DFT results

As measured, Cs2O (R-3m) at ambient pressure has a smallest direct gap of 2.2 eV (powder, 4.2 K, optical absorption). When anti-CdCl2-type Cs2O (at 1.5 GPa) is calculated with PBEsol, the computed smallest direct gap is 1.943 eV.
We ran PBE on CdZn3Te4 (space group Cm) (at 12 GPa) and found that its hole mass (harmonic mean over directions) is 0.207 m_e.
We ran HSEsol on a sheet of ZrTiSn2S8 (biaxial in-plane strain ε = +1.5%) and found that its ionization energy is 7.3 eV.
When Ge (Fd-3m) at ambient pressure is measured, the volume is 22.63 Å³/atom (298 K, diffraction). When BC8 Ge (at 1 GPa) is calculated with GFN1-xTB (tight binding), the volume is 22 Å³/atom.
We ran r²SCAN+rVV10 on orthorhombic Sr2HfTiO6 (space group Pmm2, no. 25) (biaxial ε_∥ = +1.5%, (010) plane) and found that its mean electron effective mass is 1.77 m_e.
We ran PBE on trigonal HfSnS4 (space group P3m1, no. 156) (biaxial ε_∥ = +2%, (0001) plane) and found that its mean electron effective mass is 0.59 m_e.
We ran PBE+D3(BJ) on orthorhombic W2MoVS8 (space group Pmm2, no. 25) (biaxial ε_∥ = +1.5%, (010) plane) and found that its density of states within about 0.4 eV of the Fermi level is 0.234 states/eV per atom, its energy relative to the unstrained cell is 6.288 meV/atom and its mean in-plane stress, positive in tension is 3.965 GPa.
When NaNbO3 (Pbcm) is measured, the static permittivity is 209 (approximate value). We ran PBEsol on rhombohedral NaNbO3 (space group R3c, no. 161) and found that its static dielectric constant is 53.
When triclinic SnGeSi4 (space group P-1, no. 2) (-1% uniaxial deformation along [010]) is calculated with MACE-MPA-0 (machine-learned potential), the energy relative to the unstrained cell is 0.748 meV/atom and the uniaxial stress, positive in tension is -1.029 GPa.
In experiments on ZnS (F-43m), the static permittivity is 8.5 (zincblende). When zinc blende ZnS (space group F-43m, no. 216) is calculated with PBE, the static dielectric constant is 9.
We ran LDA on SrO2 (space group I4/mmm) (on the lattice of BaO2) (remark: doubtful) and found that its mean electron effective mass is 0.65 m_e.
When monoclinic NbPbSi2Ge4 (space group Pm, no. 6) is calculated with SevenNet-l3i5 (machine-learned potential), the bulk modulus is 59 GPa.
When orthorhombic GeSi3O8 (space group Cmmm, no. 65) (biaxial ε_∥ = -1.5%, (001) plane) is calculated with PBE+D3, the computed smallest direct gap is 4.135 eV.
We ran PBE on In8PAs7 (space group R3) (+1.5% uniaxial strain along [1-100]) and found that its volume is 27 Å³/atom.
We ran vdW-DF-cx on trigonal Zn6SSe5 (space group P3m1, no. 156) and found that its formation energy is -0.6 eV/atom.
When triclinic Cd3Br4Cl2 (space group P-1, no. 2) (under biaxial strain of -3.6% in the (100) plane, other dimensions fixed) is calculated with rev-vdW-DF2, the energy relative to the unstrained cell is 18.71 meV/atom and the mean in-plane stress, positive in tension is -2.904 GPa.
We ran SevenNet-l3i5 (machine-learned potential) on PbTiO3 (space group Amm2) (+1.5% biaxial strain in the (001) plane, other dimensions held) and found that its lowest optical phonon at the zone centre (negative if imaginary) is 48.60 cm⁻¹.
When cubic K2AgInCl6 (space group Fm-3m, no. 225) is calculated with r2SCAN, the formation energy is -1.6 eV/atom.
When La2Cr2GeO9 (space group C2/m) is calculated with PBE+U, the net magnetic moment is 0.3 μB/atom.
As measured, Ag2S (P21/c) has a volume of 18.93 Å³/atom (diffraction). We ran PBEsol on orthorhombic Ag2S (space group Cmcm, no. 63) and found that its volume is 19 Å³/atom.
We ran HSE06@PBE on rhombohedral SnSiO4 (space group R-3m, no. 166) (at 2 GPa) and found that its computed band gap is 4.9 eV.
In the lab, unstrained SnS1.25Se0.75 (alloy, P-3m1) shows an optical gap of 1.71 eV (300 K, piezoreflectance). When trigonal Sn4S5Se3 (space group P3m1, no. 156) (biaxial ε_∥ = -1.5%, (0001) plane) is calculated with PBEsol0, the computed smallest direct gap is 2.028 eV.
We ran LDA on NiAs-type SnCu (space group P63/mmc) (-1.5% uniaxial strain along [0001]) and found that its lowest optical phonon at the zone centre (negative if imaginary) is 130.7 cm⁻¹.
When MgCuO2 (space group P-6m2) is calculated with WC, the density of states within about 0.2 eV of the Fermi level is 0.462 states/eV per atom and the mean Fermi velocity is 2.900 10⁵ m/s.
When HfZrNi2Al2 (space group Amm2) (+2% biaxial strain in the (001) plane, other dimensions held) is calculated with PBEsol, the computed band gap is 0.0 eV.
We ran PBEsol on GeC5 (space group P3m1) (-1.2% biaxial strain in the (0001) plane) and found that its hole mass (harmonic mean over directions) is 0.478 m_e, its energy relative to the unstrained cell is 5.171 meV/atom and its mean in-plane stress, positive in tension is -9.084 GPa.
Measurements on Zn2V2O7 (C2/m) at ambient pressure find a volume of 12.71 Å³/atom (diffraction). When thortveitite-type Zn2V2O7 (at 6 GPa) is calculated with CHGNet 0.3.0+D3(BJ) (machine-learned potential), the volume is 12 Å³/atom.
We ran LDA on Fe4Co3Ni (space group P4/mmm) (+2.25% shear strain between [100] and [001]) and found that its density of states within about 0.2 eV of the Fermi level is 1.064 states/eV per atom, its spin polarisation near the Fermi level is -72.57 % and its largest spin moment on one atom is 2.658 μB.
When rhombohedral LaYAl2O6 (space group R32, no. 155) is calculated with LDA, the hole mass (harmonic mean over directions) is 0.968 m_e.
We ran LDA on tetragonal MnRu2Al (space group I4/mmm, no. 139) (biaxial ε_∥ = -2%, (001) plane) and found that its density of states within about 0.4 eV of the Fermi level is 0.505 states/eV per atom and its largest spin moment on one atom is 2.314 μB.
We ran PBEsol on W3NbC4 (space group P4/mmm) and found that its density of states within about 0.2 eV of the Fermi level is 0.491 states/eV per atom.
When Pb2SnI6 (space group P3m1) is calculated with MS2, the computed smallest direct gap is 2.167 eV.